DFT results

Calculations on FeV2 [I4/mmm] with SevenNet-0 (machine-learned potential) yield a volume of 12 Å³/atom.
Measurements on BP (F-43m) find a volume of 11.68 Å³/atom (diffraction). Calculations on cubic BP with hybrid DFT (HSE06) yield a volume of 12 Å³/atom.
With DFT (r2SCAN), we obtain for Y10CP [R-3m] (1 + 1 superlattice) a volume of 30 Å³/atom.
Calculations on Cr2V2NbTa [Imm2] (superlattice with 1/1 periodicity) with DFT-PBEsol yield a volume of 14 Å³/atom.
Calculations on Cu2BeSiS4 [Amm2] with PET-MAD-S 1.6 (machine-learned potential) yield a volume of 17 Å³/atom.
With DFT-PBEsol, we obtain for NbHfCSe [P-6m2] a volume of 15 Å³/atom.
With PET-OMat-S (machine-learned potential), we obtain for Pb2Ga2KCs [P4mm] a volume of 36 Å³/atom.
Calculations on WVB4 [Pmmm] (superlattice with 1/1 periodicity) with DFT (r2SCAN) yield a volume of 8 Å³/atom.
Calculations on Co2PtNi3 [Amm2] with EAM (force field) yield a volume of 11 Å³/atom.
Calculations on ordered Hf0.5Ti0.5Cr2 [Pmma] (superlattice with 2/2 periodicity) with MS-B86bl yield a volume of 14 Å³/atom.
With mBEEF, we obtain for Hf2Nb2C2SeS [P3m1] (2 + 2 superlattice) a volume of 14 Å³/atom.
Calculations on GaAl2WTiHf [P2/m] (superlattice with 2/2 periodicity) with PET-OMat-S (machine-learned potential) yield a volume of 17 Å³/atom.
With MACE-MPA-0 (machine-learned potential), we obtain for SnFeNbLi [F-43m] a volume of 14 Å³/atom.
Calculations on Ba2Cu2BiAs [P-3m1] (2 + 2 superlattice) with DFT (r2SCAN) yield a volume of 28 Å³/atom.
With HISS, we obtain for Ag2Y2SiGe [P-3m1] (superlattice with 2/2 periodicity) a volume of 21 Å³/atom.
Calculations on Zr4Mn [I4/m] with MACE-MPA-0 (machine-learned potential) yield a volume of 20 Å³/atom.
Calculations on Zn2CdSeTe2 [C222] with Stillinger-Weber (force field) (remark: doubtful: it relaxed to a cell whose proportions differ from the given one's by over 8%) yield a volume of 26 Å³/atom.
With PET-OMat-S (machine-learned potential), we obtain for ZrNiCuAl [P-3m1] a volume of 15 Å³/atom.
Calculations on Ru2CdP [Cmcm] with DFT (r2SCAN) yield a volume of 15 Å³/atom.
With BEEF-vdW, we obtain for MnCuNaSe2 [P3m1] a volume of 22 Å³/atom.
Calculations on LiSrSbTe3 [P21/m] with DFT (r2SCAN) yield a volume of 32 Å³/atom.
Calculations on CuAuPtFe [I-4m2] with SevenNet-l3i5 (machine-learned potential) yield a volume of 15 Å³/atom.
With r²SCAN+rVV10, we obtain for MnPtS4 [C2/m] a volume of 19 Å³/atom.
Calculations on RhNiTa2 [Pmm2] (superlattice with 1/1 periodicity) with DFT-PBEsol yield a volume of 15 Å³/atom.
With DFT (r2SCAN), we obtain for SnNiLaGe [Cmcm] a volume of 22 Å³/atom.
With PET-OMat-S+D3(BJ) (machine-learned potential), we obtain for SiSSe [C2/m] a volume of 26 Å³/atom.
With hybrid DFT (HSE06), we obtain for In8TeSeS2 [Pmm2] (superlattice with 2/2 periodicity) a volume of 27 Å³/atom.
In experiments on Ni (Fm-3m), the volume is 10.94 Å³/atom (diffraction). Calculations on Ni [Fm-3m] with DFT (LDA) yield a volume of 10 Å³/atom.
With DFT (r2SCAN), we obtain for AuW3 [Pm-3n] a volume of 16 Å³/atom.
As measured, Ta2S (Pbcm) has a volume of 17.35 Å³/atom (diffraction). Calculations on Ta2S [P4/nmm] with r²SCAN+D3(BJ) yield a volume of 17 Å³/atom.
With DFT (r2SCAN), we obtain for K4Ge4As2SbP [Cm] a volume of 28 Å³/atom.
With PET-OMat-S (machine-learned potential), we obtain for InAlTi2N [P2/c] (superlattice with 2/2 periodicity) a volume of 16 Å³/atom.